Simulation summary

Formula; Space group; System; Theory; Remark; Result; observed
InGaAl2N4; P-42c; -; DFT-r2SCAN; -; "lattice constant a 4.567 Å; lattice constant c 9.041 Å"; -
CdSnO3; R3c; neutral F interstitial, 40-atom cell; HSEsol; -; "calculated widest gap near the Fermi level 1.714 eV; calculated gap between filled and empty levels 1.714 eV; net spin moment of the cell 1 μB; largest spin moment on one atom 0.732 μB"; undoped CdSnO3 (Pnma): optical gap = 3.0 eV (at an unstated temperature)
AgAu3Al4S2Te6; P1; -; EV93; -; mean electron effective mass 0.39 electron masses; -
GaPSe4; P-42c; Te substituting for Se, 1 in 32; HSE06+D3(BJ); doubtful: it includes the strain energy of another functional's geometry; substitution energy 0.56 eV; -
PdAu₄In₂; Cmmm, no. 65; neutral indium-on-gold antisite defect (site 2 of 2), 28-atom cell; MVS; -; density of states within about 0.4 eV of the Fermi level 0.342 states/eV per atom; -
MnAgIn₂Te₄; I-42m, no. 121; molybdenum substitutional on manganese, 1 in 4; DFT-HSE06; -; "net spin moment of the cell 17.75 μB; largest spin moment on one atom 4.582 μB"; -
HfTi₂V₂N₅; I4/mmm, no. 139; tungsten substitutional on hafnium, 1 in 5; DFT-r2SCAN; doubtful: the cells may differ in a second way, such as a distortion that only some of them made, so their differences needn't come from the stated change; "lattice constant a 3.011 Å; lattice constant c 21.26 Å; mean distance from the doped site to its 6 nearest neighbours 2.127 Å; change in volume per atom -0.591 %"; -
Y₅ScN₆; C2/m, no. 12; -; DFT-PBEsol; without LO-TO splitting; highest zone-center phonon frequency 574 cm⁻¹; -
Cu2CrGaO4; C2/m; Pb substituting for Cu, 1 in 8; PBEsol+DMFT; -; "largest lasting moment of a d shell in the paramagnet 2.908 μB; largest instantaneous moment of a d shell 3.053 μB"; -
(100)-oriented LaBS₃ surface; P2₁/m, no. 11; 15.1 Å film; DFT-HSE06; -; ionization potential 6.19 eV; -
GaS; R-3m, no. 166; cobalt substitutional on sulfur, 1 in 14; DFT (LDA); doubtful: it includes the strain energy of another functional's geometry; substitution energy 4.29 eV; -
Nb₂WSi₆; C222, no. 21; aluminum substitutional on silicon (next to 2 Nb, 9 Si and 3 W), 4.17% Al; HSE12s; -; density of states within about 0.4 eV of the Fermi level 0.242 states/eV per atom; -
Ta₂WAlC₂; P3m1, no. 156; neutral vacancy on the tungsten sublattice (6-fold site), 48-atom cell; r²SCAN+SOC; -; density of states within about 0.4 eV of the Fermi level 0.262 states/eV per atom; -
Ag₃PtF₇; Cm, no. 8; neutral platinum-on-silver antisite defect (8-fold site), 33-atom cell; BLYP; doubtful; calculated widest gap near the Fermi level 0.223 eV; -
Ti₂FeIr₂CuAl₂; P-4m2, no. 115; gold substitutional on copper, 1 in 4; DFT-r2SCAN; -; "density of states within about 0.4 eV of the Fermi level 0.466 states/eV per atom; spin polarisation near the Fermi level 21.80 %; net spin moment of the cell 3.498 μB; largest spin moment on one atom 1.633 μB"; -
Ta₅Mn₄Fe; P4/mmm, no. 123; -; DFT-PBEsol; without LO-TO splitting; highest zone-center phonon frequency 294 cm⁻¹; -
Si₂CN₄; Aea2, no. 41; rhodium substitutional on silicon, 12.5% Rh; PBEsol+DMFT; -; "largest lasting moment of a d shell in the paramagnet 0.471 μB; largest instantaneous moment of a d shell 1.310 μB"; -
Zr4IrGa; P4/mcc; neutral Zr vacancy, 24-atom cell; HISS; -; density of states within about 0.4 eV of the Fermi level 0.813 states/eV per atom; -
VNbO₄; P2/c, no. 13; -; DFT (LDA); -; calculated band gap 0.00 eV; -
TlAsTe₂; R3m, no. 160; neutral vacancy on the tellurium sublattice (site 2 of 2), 28-atom cell; DFT-HSE06; -; "calculated widest gap near the Fermi level 0.906 eV; calculated gap between filled and empty levels 0.000 eV"; undoped TlAsTe2 (amorphous): optical gap = 0.62 eV (300 K)
(010)-oriented YSeO₃F surface; P2₁/m, no. 11; 10.5 Å film; rev-vdW-DF2; -; electron affinity 2.87 eV; -
L12 CrPt₃; -; -; v2-sregTM; -; "density of states within about 0.4 eV of the Fermi level 1.042 states/eV per atom; spin polarisation near the Fermi level 56.18 %; largest spin moment on one atom 2.785 μB"; ordered moment = 2.88 μB (for Cr, polarized neutron diffraction)
(001)-oriented CrPd₅Au₆ surface; Immm, no. 71; 6.0 Å film; DFT-r2SCAN; not the ground state; work function 5.20 eV; -
CaAs2; Pnma; (010) surface, 7.6 Å film; mTASK; -; ionization potential 3.77 eV; -
TiRhP; P-62m; (10-10) surface, 21.5 Å film; DFT-HSE06; doubtful: it includes the strain energy of another functional's geometry; surface energy 2.51 J/m²; -
(110)-oriented MgZrIrIn surface; F-43m, no. 216; 9.3 Å film; DFT-r2SCAN; -; calculated band gap 0.00 eV; -
MgSc₂Br₆; C2/m, no. 12; neutral vacancy on the scandium sublattice, 27-atom cell, from the pure elements; rev-vdW-DF2; doubtful: it includes the strain energy of another functional's geometry; formation energy 0.54 eV; -
NiAs-type PtSn; P63/mmc; Cr substituting for Sn, 1 in 16; DFT-PBEsol; -; "density of states within about 0.4 eV of the Fermi level 0.410 states/eV per atom; spin polarisation near the Fermi level 10.40 %; net spin moment of the cell 3.841 μB; largest spin moment on one atom 3.461 μB"; -
WAs₂; C2/m, no. 12; iridium substitutional on tungsten, 1 in 12; DFT-r2SCAN; -; density of states within about 0.4 eV of the Fermi level 0.350 states/eV per atom; -
Sc₄Ge₂Sb; I-42d, no. 122; -; HSE03; -; density of states within about 0.4 eV of the Fermi level 0.686 states/eV per atom; -
(100)-oriented ZrCo₂P₂ surface; I4/mmm, no. 139; 7.3 Å film; DFT-HSE06; -; calculated band gap 0.00 eV; -
(10-10)-oriented MgZn2-type CaCd₂ surface; -; 5.1 Å film; SevenNet-l3i5 (machine-learned potential); -; surface energy 0.37 J/m²; -